Crystal  Space group  Case  Functional  Result  measured
ordered Mg2.5Zn0.5As2  Pm, No. 6  -  HSE06  calculated band gap E_g 1.11 eV  -
ZrFeIr2Pt2  I4/mmm, No. 139  -  r2SCAN  density 16.86 g/cm^3; atomization energy per atom 6.68 eV per atom; N(E_F) 0.725 per eV per atom  -
Cl2O4 (dichlorine tetroxide)  P21, No. 4  -  rev-vdW-DF2  cell volume per atom 17.6 Å³ per atom  -
TlI  Cmcm  start: r²SCAN  GW (G0W0@r²SCAN)  calculated band gap E_g 3.24 eV  band gap = 2.8 eV
Y7Ir5Te8  Amm2, No. 38  -  r²SCAN+rVV10  net magnetic moment μ 0.00 μB per atom  -
LuPt2Zn  Fm-3m, No. 225  -  r2SCAN  cell volume per atom 17.1 Å³ per atom  -
MnV2O7  P63/m, No. 176  -  r²SCAN+U  calculated min. direct gap 2.54 eV  -
ThTi2N4  P21, No. 4  -  r2SCAN  formation energy per atom -1.72 eV per atom  -
Ni2O2(OH)  C2/m, No. 12  -  r²SCAN+U  net magnetic moment μ 0.17 μB per atom  -
4H-BaMnO3  P63/mmc  -  r2SCAN  cell volume per atom 12.7 Å³ per atom  BaMnO3 (R-3m): volume = 12.93 Å³/atom (diffraction)
ThMnSbN  P4/nmm, No. 129  -  r²SCAN+rVV10  density 8.37 g/cm^3; energy relative to competing phases -101 meV/atom; atomization energy per atom 5.63 eV per atom  -
K2TlTaTe4  I-42m  -  HSE06  calculated min. direct gap 1.96 eV  -
ScPt2Al  P63/mmc, No. 194  -  PBEsol  cell volume per atom 16.7 Å³ per atom  -
CaGeSiO5  C2/c, No. 15  -  r2SCAN  density 4.24 g/cm^3; energy relative to competing phases -9 meV/atom; atomization energy per atom 5.85 eV per atom  -
Na2OsNbO6  C2/m, No. 12  -  r2SCAN  cell volume per atom 11.5 Å³ per atom  -
PbF2 (lead fluoride)  I4/mmm, No. 139  -  r²SCANh  calculated band gap E_g 4.36 eV  PbF2 (phase not stated): band gap = 5.8 eV (300 K)
Rb3Mn2F9  Cm, No. 8  -  r²SCAN+U+rVV10  cell volume per atom 16.1 Å³ per atom  -
MgV2O4  Imma, No. 74  -  r²SCAN+U  cell volume per atom 10.6 Å³ per atom  MgV2O4 (Fd-3m): volume = 10.66 Å³/atom (diffraction)
Hf2VO6  P42/mnm, No. 136  -  PBE  formation energy per atom -3.00 eV per atom  -
LiMgPtAs  F-43m  -  r2SCAN  formation energy per atom -0.63 eV per atom  -
Fe2As (diiron arsenide)  P4/nmm, No. 129  -  r²SCAN+rVV10  cell volume per atom 13.8 Å³ per atom  volume = 13.10 Å³/atom (diffraction)
ordered Hf0.5Zr0.5Br2  P-6m2, No. 187  -  HSE06  calculated band gap E_g 0.92 eV  -
Sr2MnZn2As2O2  I4/mmm, No. 139  -  r2SCAN  density 5.67 g/cm^3; energy relative to competing phases 4 meV/atom; atomization energy per atom 3.92 eV per atom; N(E_F) 0.06 per eV per atom  -
Na7V2O2Cl9  Immm, No. 71  -  r²SCAN+U+rVV10  density 2.61 g/cm^3; energy relative to competing phases 57 meV/atom  -
V2WO8  C2  start: r²SCAN  GW (G0W0@r²SCAN)  calculated band gap E_g 1.95 eV  -
LiMnF3  P21  -  r2SCAN  cell volume per atom 11.7 Å³ per atom  -
BaHfF6 (barium hexafluorohafnate)  Pmma, No. 51  -  HSE06  calculated band gap E_g 8.42 eV  -
Mg3B2N4  P2/c  -  r2SCAN  cell volume per atom 14.4 Å³ per atom  -
AcTaO4  I41/a  -  r2SCAN  bulk elastic modulus 111 GPa  -
P3O4F5  Cm, No. 8  -  r²SCAN+D4  cell volume per atom 15.8 Å³ per atom  -
CaYO(BO3)  Pnma  -  r2SCAN  density 3.77 g/cm^3; energy relative to competing phases -8 meV/atom; atomization energy per atom 6.78 eV per atom  -
Na7Mn2Cl8F3  R-3m, No. 166  -  r2SCAN  net magnetic moment μ 0.00 μB per atom  -